Q: What does SCAN give for Fe2AsI (R3m)?
A: The density of states within about 0.2 eV of the Fermi level is 0.454 states/eV per atom, the mean Fermi velocity is 2.397 10⁵ m/s, the spin polarisation near the Fermi level is -36.66 % and the largest spin moment on one atom is 2.843 μB.

Task: estimate the PET-OMAD-S (machine-learned potential) result for Pd5GeP (P4/mmm).
Answer: elastic constant C44 57.20 GPa, Poisson's ratio (Hill average) 0.361, longitudinal speed of sound in a polycrystal 4.942 km/s, transverse speed of sound in a polycrystal 2.308 km/s and elastic Debye temperature 316.8 K

Task: estimate the r²SCAN+D3(BJ) result for Ti3AlC2 MAX phase (+4.5% shear strain between [1-100] and [0001]).
Answer: density of states within about 0.4 eV of the Fermi level 0.296 states/eV per atom, energy relative to the unstrained cell 10.55 meV/atom and shear stress 5.965 GPa

Q: What does DFT-HSE06 give for GeSbF5 (P1)?
A: The calculated smallest direct gap is 5.608 eV.

Q: What does LC-ωPBE give for HgMg5Se4Te2 (P3m1)?
A: The calculated smallest direct gap is 6.031 eV.

Task: estimate the DFT-HSE06 result for IrCu4Al5 (P4/mmm).
Answer: lowest optical phonon at the zone centre (negative if imaginary) 60.87 cm⁻¹

Task: estimate the DSH result for Ba2In2O5 (Ima2) (-1% uniaxial strain along [010]).
Answer: calculated band gap 3.1 eV
In the lab, Ba2In2O5 (Ima2) shows an optical gap of 2.94 eV (at an unstated temperature, by diffuse reflectance spectroscopy, on a polycrystal).

Task: estimate the PET-OMAD-S (machine-learned potential) result for BaBiPS4 (C2/m).
Answer: lowest optical phonon at the zone centre (negative if imaginary) -44.28 cm⁻¹

Q: What does DFT-PBEsol give for Nb2Co3Al (P4/mmm) (+3% biaxial strain in the (110) plane)?
A: The calculated band gap is 0.0 eV.

Task: estimate the revTPSS result for HfSnPt2S8 (P2/m) (on the lattice of TiSnPt2S8).
Answer: density of states within about 0.4 eV of the Fermi level 0.193 states/eV per atom

Q: What does HSEsol+SOC give for Pb3O4 (Pbam)?
A: The calculated band gap is 1.9 eV.
In the lab, Pb3O4 (P42/mbc) shows a band gap of 2.1 eV (n-type).

Q: What does DFT-r2SCAN give for RuIr3O8 (Immm) (-1% biaxial strain in the (100) plane)?
A: The volume is 11 Å³ per atom.

Q: What does r²SCAN+D3(BJ) give for C11H7N (P21) (+2.25% biaxial strain in the (001) plane, other dimensions held)?
A: The mean distance to the nearest neighbour is 1.141 Å, the shortest distance from H to its first shell of neighbours is 1.082 Å and the longest distance from H to its first shell of neighbours is 1.085 Å.

Q: What does DFT-r2SCAN give for cubic BaTiO3?
A: The density is 6.061 g/cm³, the mean distance to the nearest neighbour is 2.164 Å, the lattice constant a is 3.998 Å and the mean distance from the Ti site to its 6 nearest neighbours is 1.999 Å.
In the lab, BaTiO3 (Pm-3m) shows a density of 6.02 g/cm³ (cubic) and a = 4.006 Å (diffraction).

Task: estimate the HISS result for Sr2Ni2As2N (C2/m) (+2% uniaxial strain along [001], other dimensions held).
Answer: density of states within about 0.2 eV of the Fermi level 0.406 states/eV per atom

Q: What does DFT-r2SCAN give for PbO2 (Pnma) (remark: doubtful: the average over energy may be far from the value at the Fermi level itself, and can even change the other way)?
A: The density of states within about 0.4 eV of the Fermi level is 0.552 states/eV per atom.

Task: estimate the DFT-HSE06 result for ZnB2SiO6 (R-3) (on the lattice of NiB2SiO6).
Answer: calculated band gap 7.6 eV

Task: estimate the DFT-PBEsol result for Sr2CuN2O8 (C2/m).
Answer: volume 13 Å³ per atom

Q: What does DFT (LDA) give for CuC4N6 (P42/mnm)?
A: The calculated band gap is 0.8 eV.

Task: estimate the SevenNet-l3i5 (machine-learned potential) result for InGa3N3Sb (Cm) (-1.2% biaxial strain in the (001) plane).
Answer: energy relative to the unstrained cell 0.829 meV/atom and mean in-plane stress, positive in tension -0.581 GPa

Q: What does DFT-r2SCAN give for Cd2Hg8Se3STe6 (Pm)?
A: The volume is 33 Å³ per atom.

Q: What does PET-OMat-S (machine-learned potential) give for FeCoB2 (P21/m) (P21/m order with 40% unlike pairs)?
A: The volume is 8 Å³ per atom.

Q: What does MVS give for C10H24Cu2N4O8 (P-1) (at 8 GPa) (remark: not the ground state)?
A: The calculated smallest direct gap is 0.341 eV.

Q: What does MACE-MPA-0 (machine-learned potential) give for Ba2Pb4TiO8 (I4/mmm)?
A: The shear modulus (Hill average) is 37.24 GPa, the Young's modulus (Hill average) is 97.51 GPa, the elastic constant C11 is 147.1 GPa, the elastic constant C12 is 62.35 GPa, the elastic constant C13 is 52.25 GPa and the elastic constant C33 is 139.9 GPa.